Within MACE-MPA-0 (machine-learned potential), ordered Mg0.5Zn0.5O in P3m1, #156 is found to have a volume per atom of 12.3 Å³ per atom.
Within DFT (PBE), Ag3Al in Pm-3m, #221 is found to have a density of states within about 0.4 eV of the Fermi energy of 0.319 states/eV per atom.
Within PET-OMat-S (machine-learned potential), Cs6ZnSe4 in P63mc is found to have a GH of 7.50 GPa, a Young's modulus E in the Hill approximation of 19.22 GPa, an elastic constant C11 of 24.06 GPa, an elastic constant C12 of 9.27 GPa, an elastic constant C13 of 10.58 GPa and an elastic constant C33 of 22.69 GPa.
Neutral antisite tantalum on the vanadium sublattice in TaVC2 in I4_1/amd, #141 (supercell size: 32 atoms) was studied in DFT (PBEsol), where its average outward displacement of the defect's nearest neighbors equals 0.038 angstrom and its maximum host-atom displacement equals 0.090 angstrom.
Within DFT-LDA, the (110) Heusler Co2MnSi surface (thickness t = 5.8 Å) is found to have a net spin moment of 0.99 μB/atom.
The (010) surface of Sc3InAlN5 in Imm2 (9.0 Å film) was studied in DFT (PBE), where its ionization potential equals 4.00 eV.
Iodine substituting for selenium (next to 3 W) in MoWSe2Te2 in P3m1, #156 (1 out of 8) was studied in PBE+D3(BJ), where its lattice parameter a equals 3.393 angstrom, its unit cell dimension c equals 13.31 angstrom, its mean distance between the dopant and its 3 nearest neighbours equals 2.748 angstrom and its relative change in volume per atom equals 1.185 %.
Within DFT (PBE), SrFe4Sb12 in Im-3 is found to have a maximum local spin moment of 0.594 μB.
Within RPBE, FeB-type titanium monosilicide in Pnma, #62 is found to have a density of states within about 0.4 eV of the Fermi energy of 0.423 states/eV per atom.
Within DFT (PBE), the (010) GaCuSeTe surface in Cc, #9 (thickness t = 8.3 Å) is found to have an ionization potential of 5.00 eV.
The (11-20) surface plane of silicon carbide (SiC) in R-3m, #166 (thickness t = 7.7 Å) was studied in rev-vdW-DF2 (remark: doubtful: it includes the strain energy of another functional's geometry), where its surface energy σ equals 2.75 J m-2. Experimentally, SiC (phase not stated) has a mean surface energy of 2.8 J/m² (ceramic).
Aluminum substituting for silicon in ordered Ge0.5Si0.5O2 in P-42_1m, #113 (1 out of 4) was studied in PBE+D3 (remark: doubtful: it includes the strain energy of another functional's geometry), where its substitution energy equals 0.53 eV.
ordered Sn0.25Ge0.125Si0.625 in R3m, #160 was studied in MACE-MPA-0 (machine-learned potential), where its elastic constant C44 equals 27.66 GPa, its ν_VRH equals 0.312 and its empirical Vickers hardness estimate equals 4.685 GPa.
Within DFT (PBEsol), neutral antisite silicon on the magnesium sublattice (site 2 of 2) in Mg2GeSiO6 in R3, #146 (supercell size: 40 atoms) is found to have an average outward displacement of the defect's nearest neighbors of 0.076 angstrom and a maximum host-atom displacement of 0.110 angstrom.
Neutral boron in an interstitial position in MnCsSb in P4/nmm, #129 (supercell size: 24 atoms) was studied in DFT (PBEsol) (remark: doubtful), where its total magnetization of the cell equals 0.002 μB and its maximum local spin moment equals 3.737 μB.
S substituting for P in WP in P-6m2 (1 in 18) was studied in DFT (PBEsol), where its lattice parameter a equals 3.212 angstrom, its unit cell dimension c equals 3.190 angstrom, its mean distance between the dopant and its 6 nearest neighbours equals 2.444 angstrom and its relative change in volume per atom equals -0.044 %.
PtRhRu2 in P3m1, #156 was studied in DFT (PBEsol), where its density of states within about 0.4 eV of the Fermi energy equals 1.190 states/eV per atom.
The (11-20) surface of KO3Br in R3m (17.8 Å film) was studied in PBEsol+D3, where its calculated bandgap equals 3.82 eV.
Within r²SCAN+D3(BJ), neutral antisite sulfur on the tin sublattice in SnHfS3Se in P3m1, #156 (supercell size: 24 atoms) is found to have an average outward displacement of the defect's nearest neighbors of -0.013 angstrom and a maximum host-atom displacement of 0.397 angstrom.
The (100) surface plane of Ba-122 (Ba122) (thickness t = 5.9 Å) was studied in DFT (PBEsol), where its work function φ equals 3.20 eV. When BaFe2As2 (122-type iron arsenide, I4/mmm) is measured, the work function is 1.8 eV ((001) face, photoemission spectroscopy).
the (100) ordered W0.4Mo0.6 surface in C2/m, #12 (thickness t = 6.4 Å) was studied in DFT (PBEsol), where its average nearest-neighbor distance equals 2.601 angstrom, its z_max − z_min of the slab's atomic positions equals 4.836 angstrom and its shortest interatomic contact equals 2.556 angstrom.
Within DFT (PBEsol), the (010) Ni3Pd surface in P2_1/m, #11 (thickness t = 7.2 Å) is found to have a work function φ of 5.04 eV.
Ti2Cr2AgCuS8 in Imm2, #44 was studied in DFT (r2SCAN), where its density equals 4.058 g/cm³, its average nearest-neighbor distance equals 2.358 angstrom, its lattice parameter a equals 7.088 angstrom, its unit cell dimension b equals 7.199 angstrom, its unit cell dimension c equals 10.07 angstrom and its average bond length from Cu to its 4 closest atoms equals 2.289 angstrom.
Chlorine substituting for selenium (site 2 of 4) in MoWNb2Se8 in Pmm2, #25 (1 out of 16) was studied in PET-OMAD-S (machine-learned potential) (remark: doubtful: it includes the strain energy of another functional's geometry), where its substitution energy equals -0.94 eV.